First-principles data

LAK predicts that Au2In (space group P63/mmc) has an average DOS within approximately ±0.2 eV of the Fermi level of 0.237 states/eV per atom.
PBEsol predicts that PbSnMoO6 (space group P312) has a ΔE_f of -1.7 eV/atom.
HSE06 gives a freestanding sheet of MoSSe a theoretical energy gap of 2.2 eV.
MEAM (force field) gives MnFe4Co2 (space group Fmm2) a G_VRH of 70.14 GPa and a VRH-averaged elastic modulus E of 186.9 GPa.
PBE gives GaAl3P2As2 (space group Pm) (+2% isotropic strain within the (001) plane) a static dielectric constant of 12.
PBEsol predicts that InGa3N4 (space group P-4m2) (+2.4% isotropic strain within the (001) plane) has an E_strain of 9.083 meV/atom and a half-trace of the in-plane stress tensor (compression negative) of 4.864 GPa.
r2SCAN gives TaNbO5 (space group C2/m) (-1.2% uniaxial deformation along [010]) an a of 7.708 angstrom, a lattice constant b of 7.628 angstrom, a unit cell dimension c of 6.891 angstrom, a mass per unit volume of 6.114 g/cm^3, an average nearest-neighbor distance ⟨d_NN⟩ of 1.912 angstrom and a shortest bond length from Ta to its first coordination sphere of 1.922 angstrom.
PET-MAD-S 1.6 (machine-learned potential) gives PdIrGe (space group P63/mmc) a volume of 14 Å³ per atom.
HSE06@PBE gives a sheet of WMoO6 (+2% uniaxial strain in its plane, at right angles to a shortest lattice vector, other dimensions held) a theoretical energy gap of 3.3 eV.
PBEsol gives ScLaBiFeO6 (space group R3) (remark: not the ground state) a largest single-site spin moment (m_max) of 3.671 μB.
Experiment gives unstrained LiFePO4 (olivine, Pnma) an ordered moment of 3.93 μB (single crystal, for Fe, 10 K, single-crystal neutron diffraction). LAK predicts that olivine lithium ferrophosphate (-1% isotropic strain within the (001) plane) has a largest single-site spin moment (m_max) of 3.673 μB.
PBE gives TaWMoN3 (space group P3m1) (-1% isotropic strain within the (0001) plane) a volume of 10 Å³ per atom.
PBEsol gives rock-salt tantalum(IV) carbide (space group Fm-3m) (-2.4% isotropic strain within the (001) plane) an average DOS within approximately ±0.2 eV of the Fermi level of 0.300 states/eV per atom, a Fermi velocity averaged over the Fermi surface of 9.882 10⁵ m/s and a half-trace of the in-plane stress tensor (compression negative) of -23.66 GPa.
LDA predicts that Cu3Au-type VIr3 (using the VPt3 cell parameters) has an average DOS within approximately ±0.2 eV of the Fermi level of 0.604 states/eV per atom and a Fermi velocity averaged over the Fermi surface of 4.486 10⁵ m/s.
r2SCAN gives Li2TaNbO6 (space group R3) (remark: doubtful) an electron effective mass m* of 3.10 m0.
PET-MAD-S 1.6 (machine-learned potential) predicts that WRuO4 (space group Cmmm) (-2.4% isotropic strain within the (001) plane) has a volume of 11 Å³ per atom.
MACE-MPA-0 (machine-learned potential) gives InNaO (space group P4/mmm) a bulk elastic modulus of 61 GPa.
Measurements on Si (α) at ambient pressure find a density of 2.33 g/cm³ (298 K). PBE gives elemental silicon-XII (under 7.5 GPa pressure) an a of 9.231 angstrom, a unit cell dimension c of 5.490 angstrom, a mass per unit volume of 2.763 g/cm^3, an average nearest-neighbor distance ⟨d_NN⟩ of 2.323 angstrom, a shortest bond length from Si to its first coordination sphere of 2.323 angstrom and a maximum first-shell Si–neighbour separation r_max of 2.402 angstrom.
rigid-ion Morse (force field) predicts that MgZnSi2O6 (space group Cm) has a volume of 10 Å³ per atom.
LDA predicts that In3PAs2 (space group Imm2) has a ΔE_f of -0.2 eV/atom.
rigid-ion Morse (force field) gives GeSiO4 (space group P21212) (under 8 GPa pressure) a volume of 9 Å³ per atom.
Measurements on Ni2Si (P63/mmc) at ambient pressure find a volume of 10.51 Å³/atom (diffraction). GFN1-xTB (tight binding) predicts that theta-dinickel silicide (space group P63/mmc) (under 5 GPa pressure) has a volume of 12 Å³ per atom.
SevenNet-l3i5 (machine-learned potential) predicts that Sn2Si3Ge5 (space group I-4m2) (remark: without LO-TO splitting) has a highest-frequency Γ mode without LO–TO splitting of 335 1/cm.
vdW-DF-cx gives W4S3Te5 (space group Pm) an average DOS within approximately ±0.4 eV of the Fermi level of 0.285 states/eV per atom.
PBE+rVV10L gives SnGe3Si8 (space group P3m1) a theoretical energy gap of 0.0 eV.
AM05 gives a freestanding sheet of NbSI2 an IP of 5.0 eV.
PBE+U gives Eu5BGe3 (space group P63/mcm) a ΔE_f of -0.2 eV/atom.
GFN1-xTB (tight binding) gives AlB4N4P (space group R3m) (-0.75% biaxial strain in the (0001) plane) a theoretical energy gap of 0.0 eV.
PBE gives double perovskite La2CrFeO6 (space group R-3) (-2% uniaxial deformation along [0001]) (remark: not the ground state) a volume of 12 Å³ per atom.
PBE gives La2FeAlO6 (space group P4/mmm) (under 3 GPa pressure) a volume of 11 Å³ per atom.
PET-OMat-S (machine-learned potential) predicts that PbNdV2O5 (space group P4/mmm) (remark: without LO-TO splitting) has a highest-frequency Γ mode without LO–TO splitting of 527 1/cm.
Experimentally, unstrained SiO2 (C2221) has a volume of 15.08 Å³/atom (diffraction). MACE-MPA-0 (machine-learned potential) predicts that orthorhombic tridymite (silicon(IV) oxide) (space group C2221) (+3% uniaxial deformation along [010]) has a volume of 16 Å³ per atom.